compound  space group  functional  remark  result  measured
zinc blende BeTe  -  r2SCANh  -  computed E_g (direct) 4.57 eV  smallest direct gap = 4.1 eV (zinc blende, 300 K, optical reflection)
monoclinic H₃PO₄  P2₁/c, no. 14  RPBE  it relaxed far from the starting structure  V/N 13 Å3/atom  volume = 10.06 Å³/atom (295 K, diffraction)
rhombohedral LiSn₂As₂  R3̄m, no. 166  AM05  -  V/N 23 Å3/atom  -
B2 TiNi  Pm3̄m, no. 221  r2SCAN+rVV10  -  effective isotropic shear modulus μ 35.3 GPa; orientation-averaged Young's modulus 99.5 GPa; polycrystalline Poisson's ratio ν 0.407; stiffness matrix element C11 208 GPa; stiffness matrix element C12 164 GPa; stiffness matrix element C13 164 GPa  Young's modulus = 83 GPa (austenite, approximate value), Poisson's ratio = 0.33 (austenite), C11 = 180 GPa (B2), C12 = 150 GPa (B2); TiNi (phase not stated): shear modulus = 27 GPa (parent (austenite) phase)
B2 IrAl  -  HSE06+D3  -  V/N 13 Å3/atom  -
monoclinic WO2  P21/c  HSE06, corrected for spin-orbit coupling  -  computed E_g 0.0 eV  -
hexagonal WC  P-6m2  r2SCAN+rVV10  -  atomization energy per atom 8.26 eV per atom  cohesive energy = 8.31 eV per atom (hexagonal, atomization energy from thermochemical data at 298 K)
cubic HgCr₂S₄  Fd3̄m, no. 227  vdW-DF-cx  -  spin contribution to the Cr magnetic moment 2.69 μ_B  ordered moment = 2.71 μB (for Cr, 4.2 K)
Gd4GaSbS9  Aea2  r2SCANh  -  computed E_g (direct) 3.22 eV  band gap = 2.41 eV (orthorhombic)
triclinic TlInP₂Se₆  P1̄, no. 2  B3LYP  it relaxed far from the starting structure  formation energy per atom -0.3 eV per atom  -
rock salt BaS  Fm3̄m, no. 225  r2SCAN+D4  -  stiffness matrix element C33 102 GPa; stiffness matrix element C44 19.0 GPa; stiffness matrix element C66 19.0 GPa  -
monoclinic KYbSiS₄  P2₁, no. 4  MS2  -  V/N 25 Å3/atom  volume = 24.10 Å³/atom (298 K, diffraction)
euclase (BeAlSiO₄(OH))  -  BEEF-vdW  -  K_0 144 GPa  bulk modulus = 159 GPa (euclase, single crystal, isothermal, pressure derivative assumed 4, static compression)
orthorhombic CsLu₇S₁₁  Cmce, no. 64  DFT-PBE  -  V/N 26 Å3/atom  volume = 25.13 Å³/atom (293 K, diffraction)
trigonal CaZn₂P₂  P3̄m1, no. 164  revTPSS  -  V/N 19 Å3/atom  volume = 19.31 Å³/atom (diffraction)
CuHg(SeO3)2  P21/c  rev-vdW-DF2  -  V/N 15 Å3/atom  volume = 14.51 Å³/atom (293 K, diffraction)